DFT results

## Al$_2$GaSb$_3$ [I$\bar{4}$m2, tetragonal]
DFT-PBEsol results
electron band mass: 0.07 m0

## AsBaClMg [P4/nmm, tetragonal]
DFT-PBE results
calculated energy band gap: 0.0 eV

## 24R-SiC [R3m], +0.75% uniaxial strain along [0001]
Tersoff (force field) results
average volume per atom: 10 Å^3/atom
experiment: unstrained SiC (24-layer polytype, R3m): volume 10.37 Å³/atom (diffraction)

## Al2NP [P3m1], +2.4% biaxial strain in the (0001) plane
DFT-PBEsol results
a-axis length: 3.544 Å
c-axis length: 5.693 Å
volumetric mass density: 2.654 g cm⁻³
average nearest-neighbour interatomic distance: 2.039 Å
minimum distance from N to its nearest neighbors: 1.897 Å
longest N–neighbour distance in the first coordination sphere: 2.094 Å